First-principles data

As measured, FeSi (P213) has a C44 of 125.2 GPa (single crystal, 300 K). Within r2SCAN+rVV10, ε-FeSi in P213 is found to have an elastic constant C33 of 377 GPa, an elastic constant C44 of 142 GPa and an elastic constant C66 of 142 GPa.

Measurements on AgCl (Fm-3m) find a bulk modulus of 43.41 GPa (rock salt, 295 K, adiabatic, from single-crystal elastic constants, ultrasonic pulse). rock-salt AgCl in Fm-3m was studied in optB88-vdW, where its bulk modulus equals 49 GPa.

Within rev-vdW-DF2, Cr5Ge3 in I4/mcm (remark: in its own antiferromagnetic order) is found to have a magnetic moment of 0.00 μB/atom.

Experimentally, SrWO4 (I41/a) has a highest zone-centre phonon of 921 cm⁻¹ (room-temperature Raman scattering). Within vdW-DF3-opt2, scheelite strontium tungsten oxide in I4_1/a, tetragonal (remark: without LO-TO splitting) is found to have a highest zone-center phonon of 910 cm-1.